ZrCd2Al (Fm-3m) | AM05 | volume per atom 19.6 A^3/atom
L12 scandium trialuminide | PBEsol | volume per atom 16.8 A^3/atom
TiMoGe4 (P4/mmm) | PBEsol | ρ_calc 7.915 g/cm3 | nearest-neighbor distance averaged over all atoms 2.705 Å | unit cell dimension a 3.297 Å | lattice constant c 8.383 Å | mean bond length between the Ti site and its 10 nearest neighbours 2.743 Å
α-titanium, under an applied pressure of 15 GPa | PBEsol (remark: doubtful) | directionally averaged linear coefficient of thermal expansion (CTE) at 300 K 3.720 ppm/°C; vs experimental value: Ti (α (hexagonal), P63/mmc) at ambient pressure: linear thermal expansion coefficient = 8.6 10⁻⁶/K
AlBNAs (R3m), +0.8% equibiaxial strain in (10-10) | PBE0 | computed minimum vertical band gap 2.042 eV
hexagonal Laves phase YOs2 | PBEsol | computed bandgap 0.00 eV; vs experimental value: band gap = 0 eV (a metal, no gap)
Hf2Ni (I4/mcm) | LDA | electronic DOS in a window of about ±0.2 eV centered on the Fermi energy 0.960 states/eV per atom
B3As2Sb (I-4m2) | LDA | θ_D from the mean sound velocity 602.1 K
B1 scandium monosulfide, +3% (111) biaxial strain, out-of-plane dimension fixed | r2SCAN | lowest optical phonon frequency at Γ (imaginary shown as negative) 277.4 cm^-1
Na2HgSe2 (I4/mmm) | SevenNet-0 (machine-learned potential) | volume per atom 30.3 A^3/atom
B2 TiRu (Pm-3m) | r2SCAN | θ_D from the mean sound velocity 506.9 K
TiCl2 (Fm-3m) | LDA | maximum local spin moment 1.647 μ_B
LiHgAs (F-43m) | PBEsol+D3 (remark: without LO-TO splitting) | highest Γ-point phonon frequency 268 cm^-1
spinel MgRh2O4 (Fd-3m) | HSE06@PBE | computed bandgap 2.99 eV
AlNi (R-3m) | EAM (force field) (remark: doubtful: it relaxed to a cell whose proportions differ from the given one's by over 8%) | volume per atom 13.8 A^3/atom; vs experimental value: AlNi (Pm-3m): volume = 11.96 Å³/atom (diffraction)
NaAu2 (Fd-3m) | r2SCAN | electronic DOS in a window of about ±0.2 eV centered on the Fermi energy 0.228 states/eV per atom | Drude plasma energy ħω_p averaged over directions 5.792 eV | direction-averaged ρλ 15.31 10⁻¹⁶ Ω m²
RbO3Br (R3m) | r2SCAN | unit cell dimension a 6.198 Å | lattice constant c 8.062 Å | ρ_calc 3.963 g/cm3 | nearest-neighbor distance averaged over all atoms 1.950 Å; vs experimental value: a = 6.2, c = 8.12 Å (G0_7 type)
Sc4Bi3Sb (Pm-3m) | PBEsol | formation enthalpy -0.79 eV atom⁻¹
zinc blende cadmium telluride (F-43m), +1.2% equibiaxial strain in (001) | PET-OMAD-S (machine-learned potential) | volume per atom 34.5 A^3/atom; vs experimental value: unstrained CdTe (F-43m): volume = 34.01 Å³/atom (diffraction)
B2 ScMg | PBEsol | ρ_calc 2.543 g/cm3 | nearest-neighbor distance averaged over all atoms 3.086 Å | unit cell dimension a 3.563 Å | mean bond length between the Mg site and its 8 nearest neighbours 3.086 Å; vs experimental value: a = 3.597 Å (experiment quoted from Pearson's Handbook)
WPtGe2 (Fm-3m) | PBEsol | θ_D from the mean sound velocity 312.7 K
B1 calcium telluride, under an applied pressure of 1.5 GPa | LDA | volume per atom 29.3 A^3/atom; vs experimental value: CaTe (Fm-3m) at ambient pressure: volume = 31.93 Å³/atom (diffraction)
antifluorite Rb2S (Fm-3m), -0.8% biaxial strain in the (001) plane | GW (G₀W₀@PBE) | computed minimum vertical band gap 4.089 eV
hcp magnesium, +4.5% (10-10) biaxial strain, out-of-plane dimension fixed | EAM (force field) | lowest optical phonon frequency at Γ (imaginary shown as negative) 98.99 cm^-1